C1 Hf1 O1 Zr1 [P4/mmm, tetragonal], keeping the HfZrCN lattice | r2SCAN meta-GGA | density of electronic states g(E) within roughly 0.2 eV on either side of the Fermi level 0.348 states/eV per atom | average Fermi velocity 7.750 10⁵ m/s
Ir2 Si2 Y1 [I4/mmm, tetragonal] | DFT (PBE) | density of electronic states g(E) within roughly 0.2 eV on either side of the Fermi level 0.340 states/eV per atom
Ca1 Cu1 P1 [P6₃/mmc, hexagonal] | DFT (PBEsol) (remark: doubtful) | density of electronic states g(E) within roughly 0.2 eV on either side of the Fermi level 0.107 states/eV per atom
NaTl-type LiZn [Fd3̄m, cubic] | DFT (PBEsol) | density of electronic states g(E) within roughly 0.2 eV on either side of the Fermi level 0.305 states/eV per atom | average Fermi velocity 10.14 10⁵ m/s | polycrystalline shear modulus in the Voigt-Reuss-Hill approximation 30.32 GPa | Hill-averaged Young's modulus 75.31 GPa | elastic constant C11 66.23 GPa | elastic constant C12 39.84 GPa
Ge1 Si1 V1 [P4/nmm, tetragonal] | DFT (PBE) | density of electronic states g(E) within roughly 0.2 eV on either side of the Fermi level 0.415 states/eV per atom
L1₁-ordered PtCu, under biaxial strain of +3% in the (0001) plane, other dimensions fixed | DFT (PBEsol) (remark: doubtful) | density of electronic states g(E) within roughly 0.2 eV on either side of the Fermi level 0.485 states/eV per atom
face-centered cubic Au, (001) in-plane biaxial strain of +1% | DFT (PBE) | density of electronic states g(E) within roughly 0.2 eV on either side of the Fermi level 0.285 states/eV per atom | average Fermi velocity 13.66 10⁵ m/s | orientationally averaged unscreened plasma frequency 8.776 eV | intraband plasma frequency ωp (E ∥ ab) 8.778 eV | free-carrier plasma energy in the c direction 8.770 eV | ρ × λ (directional average) 8.813 10⁻¹⁶ Ω m² [experiment: unstrained Au (Fm-3m): plasma energy 8.9 eV (Drude fit with constant interband permittivity), plasma energy 9 eV (approximate, Drude plasma energy), plasma energy 8.7 eV]
cubic LuH₂ | r2SCAN meta-GGA | density of electronic states g(E) within roughly 0.2 eV on either side of the Fermi level 0.181 states/eV per atom | average Fermi velocity 7.690 10⁵ m/s | polycrystalline shear modulus in the Voigt-Reuss-Hill approximation 69.78 GPa | Hill-averaged Young's modulus 168.9 GPa | elastic constant C11 165.1 GPa | elastic constant C12 63.09 GPa
B1 In1 Sc3 [Pm3̄m, cubic], keeping the Sc₃InN lattice | DFT-LDA | density of electronic states g(E) within roughly 0.2 eV on either side of the Fermi level 0.900 states/eV per atom
Na2 Zn1 [I4/mcm, tetragonal] | r2SCAN meta-GGA | density of electronic states g(E) within roughly 0.2 eV on either side of the Fermi level 0.348 states/eV per atom | orientationally averaged unscreened plasma frequency 5.017 eV | intraband plasma frequency ωp (E ∥ ab) 4.038 eV | free-carrier plasma energy in the c direction 6.550 eV | ρ × λ (directional average) 16.43 10⁻¹⁶ Ω m² | ρλ figure of merit for basal-plane transport 25.62 10⁻¹⁶ Ω m²
F2 Hf1 [I4/mmm, tetragonal] | DFT (PBEsol) | density of electronic states g(E) within roughly 0.2 eV on either side of the Fermi level 0.527 states/eV per atom | average Fermi velocity 3.817 10⁵ m/s
L12 ScGa3 [Pm-3m] | DFT (PBEsol) | density of electronic states g(E) within roughly 0.2 eV on either side of the Fermi level 0.432 states/eV per atom | orientationally averaged unscreened plasma frequency 6.997 eV | ρ × λ (directional average) 8.808 10⁻¹⁶ Ω m²
Ag1 Cd1 [Pm3̄m, cubic], +2.4% uniaxial deformation along [111] | r2SCAN meta-GGA | density of electronic states g(E) within roughly 0.2 eV on either side of the Fermi level 0.242 states/eV per atom | average Fermi velocity 15.97 10⁵ m/s | orientationally averaged unscreened plasma frequency 9.321 eV | intraband plasma frequency ωp (E ∥ ab) 9.318 eV | free-carrier plasma energy in the c direction 9.326 eV | ρ × λ (directional average) 9.020 10⁻¹⁶ Ω m²
YSi2 [P6/mmm] | LAK | density of electronic states g(E) within roughly 0.2 eV on either side of the Fermi level 0.542 states/eV per atom | average Fermi velocity 7.590 10⁵ m/s
In [I4/mmm, tetragonal], +2.4% axial strain along [100] at fixed cross-section | r2SCAN meta-GGA | density of electronic states g(E) within roughly 0.2 eV on either side of the Fermi level 0.435 states/eV per atom | average Fermi velocity 15.39 10⁵ m/s | orientationally averaged unscreened plasma frequency 10.74 eV | ρ × λ (directional average) 7.080 10⁻¹⁶ Ω m² | uniaxial stress (tension positive) 0.902 GPa [experiment: unstrained In (I4/mmm): plasma energy 10.9 eV (unrestricted Drude plus two-Lorentz fit)]
C1 Si1 Ta1 W1 [P3m1, trigonal] | DFT (PBE) | density of electronic states g(E) within roughly 0.2 eV on either side of the Fermi level 0.616 states/eV per atom | average Fermi velocity 3.212 10⁵ m/s